DFT results

r2SCAN+rVV10 predicts that 2H-CuInO2 (P63/mmc, #194) has a volume of 13.5 Å³/atom. When CuInO2 (R-3m) is measured, the volume is 13.60 Å³/atom (diffraction).
PBEsol gives a neutral C interstitial in WMo3N4 (P-3m1, #164) (32-atom cell) a largest shift of a host atom of 0.566 Å.
HSE06@PBE gives rhombohedral In2O3(0001) (7.3 Å film) an ionization potential of 7.90 eV. In the lab, In2O3 (Ia-3) shows an ionisation energy of 8.15 eV.
PBE predicts that the (100) surface of ZrNiSi2 (Pmn21) (5.8 Å film) has a calculated band gap of 0.00 eV.
HSE06@PBE predicts that the (0001) surface of alpha-Ga2O3 (R-3c) (9.1 Å film) has an ionization potential of 8.20 eV.
r2SCAN gives a two-dimensional structure of As2S3 (P-1, #2) (2 layers) an electron affinity of 3.54 eV.
LDA gives NbZrCN(110) (P4/mmm, #123) (4.5 Å film) (remark: doubtful: it includes the strain energy of another functional's geometry) a surface energy of 1.85 J/m2.
PBEsol predicts that Ti2AgCu (P4mm) (remark: without LO-TO splitting) has a highest zone-center phonon of 304 cm-1.
HSE06 predicts that In4Ga2P3Sb3 (C2, #5) has a calculated band gap of 0.90 eV.
PBEsol gives In8RuP6As3 (Cm) (close pair) a lattice constant a of 15.44 Å, a lattice constant b of 12.45 Å, a lattice constant c of 9.858 Å and a shortest distance between the two Ru atoms of 3.849 Å.
LDA predicts that Y substituting for Hf in Hf2CSn MAX phase (P63/mmc) (25% Y) has a density of states within about 0.4 eV of the Fermi level of 0.335 states/eV per atom.
PBEsol predicts that Rb4PdPtCl8 (I4/mmm, #139) has an energy of mixing from Rb2PtCl4 and Rb2PdCl4 in the P4/mmm structure of -0.351 meV/atom.
PBEsol predicts that a (010)-cut slab of NiCu2 (about 11 Å thick) has a lattice constant a of 2.490 Å, a lattice constant b of 7.477 Å, a mean distance to the nearest neighbour of 2.458 Å and a height between the outermost atoms of 8.759 Å.
LDA gives a neutral Pt vacancy (next to 4 La, 4 Pd and 4 Pt) in La2Pt3Pd3 (P-4m2) (32-atom cell, from the pure elements) a formation energy of 1.21 eV.
PBEsol gives trigonal Y2O2S(11-20) (7.5 Å film) an electron affinity of 2.01 eV.
HSE06 gives a neutral Se vacancy (next to 1 Mg and 3 Zn) in MgZnSe2 (P63mc, #186) (32-atom cell) a calculated widest gap near the Fermi level of 1.953 eV and a calculated gap between filled and empty levels of 1.953 eV.